Computed values

r2SCAN predicts that Co3Rh (P-6m2) has a D(E) averaged from about 0.4 eV below to about 0.4 eV above EF of 0.826 states/eV per atom, a spin polarization near EF of -56.63 % and a maximum local spin moment of 1.944 μ_B.

PBE+D3(BJ) gives a sheet of CeTe3 (Cmcm) (2 layers) (remark: doubtful) a D(E) averaged from about 0.2 eV below to about 0.2 eV above EF of 1.594 states/eV per atom and a spin polarization near EF of 81.77 %.

r2SCAN predicts that 6R-TaSe2 (R3m) has a computed energy band gap of 0.00 eV. In the lab, TaSe2 (P63/mmc) shows a band gap of 0 eV (a metal, no gap).

HSE06@PBE predicts that HgSO4 (Pmn21) has a computed direct gap Eg,dir of 3.671 eV.

LDA gives the (001) facet of AlMoB MAB phase (6.2 Å film) (remark: doubtful: it includes the strain energy of another functional's geometry) a surface energy σ of 3.16 J m⁻².

PBE predicts that Sn6Ge3PbSi2 (C2) has a D(E) averaged from about 0.4 eV below to about 0.4 eV above EF of 0.098 states/eV per atom.

LDA predicts that TiS (P-6m2) has a cell volume per atom of 14.0 Å^3/atom. When TiS (R-3m) is measured, the volume is 14.86 Å³/atom (diffraction).

PBE+D3 predicts that a 2D slab of In3Se2S (Cm) (2 layers) (remark: doubtful) has an ionization potential of 5.64 eV.

AM05 predicts that a neutral Zr vacancy (6-fold site) in eta-Ru2Zr4N (28-atom cell, from the pure elements) (remark: doubtful: it includes the strain energy of another functional's geometry) has a ΔEf of 3.61 eV.

r2SCAN+rVV10 gives a neutral Li interstitial in 1T-TiSe2 (P-3m1) (27-atom cell, Se-rich) (remark: doubtful: it includes the strain energy of another functional's geometry) a ΔEf of -1.66 eV.

PBEsol gives C-site Cl (site 2 of 3) in W2Zr2C3 (R3m) (1 in 12) a substitution energy E_sub of 1.66 eV.

revTPSS gives a neutral native Al interstitial in Al3In3N4As2 (P3m1) (36-atom cell) a D(E) averaged from about 0.4 eV below to about 0.4 eV above EF of 0.092 states/eV per atom.

r2SCAN+D3(BJ) gives a sheet of Sn3SSe5 (Cm) (1 layer) a directional harmonic mean hole mass ⟨1/mh*⟩⁻¹ of 0.404 m_0.

PBEsol gives the (010) surface of Nb2AsP (Imm2) (5.1 Å film) a surface energy σ of 2.78 J m⁻².

PBE predicts that the (100) surface of MgZnO2 (Ama2) (8.2 Å film) has an ionization potential of 5.59 eV.

LDA predicts that the (100) facet of tetragonal YOF (5.7 Å film) has an ionization potential of 4.98 eV.

PBE+D3(BJ) predicts that a sheet of SnSSe (Cm) (2 layers) has a cleavage energy Ecl of 0.35 J m⁻².

LDA predicts that Al4SbAs3 (P-43m) has a directional harmonic mean hole mass ⟨1/mh*⟩⁻¹ of 0.210 m_0, a modulus of rigidity (Hill average) of 39.58 GPa, a Hill-averaged Young's modulus of 99.64 GPa, an ω_max(Γ) of the simulation cell of 393.2 cm^-1 and an alloy formation enthalpy from the F-43m parent compounds AlAs and AlSb of 27.32 meV atom⁻¹.

r2SCAN predicts that the (111) facet of vacancy-ordered double perovskite SnRb2Cl6 (11.7 Å film) has an electron affinity χ of 3.96 eV.

PET-OMat-S+D3(BJ) (machine-learned potential) gives PTeAsSe2 (Cm) a cell volume per atom of 23.5 Å^3/atom.

PBEsol predicts that the (100) surface of YPd2Sb2 (P4/nmm) (6.7 Å film) has a D(E) averaged from about 0.2 eV below to about 0.2 eV above EF of 0.395 states/eV per atom.

r2SCAN predicts that neutral antisite Se on the Mo sublattice (next to 6 S) in MoSSe (P-6m2) (24-atom cell) has a computed max. energy gap near EF of 0.446 eV and a computed HOMO-LUMO gap of 0.158 eV. In the lab, MoSSe (P3m1) shows an optical gap of 1.68 eV (film, 1 layer, photoluminescence).

PBEsol gives In5B2AlP8 (Pm) a cell volume per atom of 20.8 Å^3/atom.

PBEsol predicts that a (001) film of CdO (about 7 Å thick, with Mn for the outermost Cd) has an average nearest-neighbour interatomic distance of 2.196 angstrom, a z_max − z_min of the atomic positions of 4.500 angstrom and a first-neighbor distance from a substitutional site to the film's host atoms of 2.142 angstrom.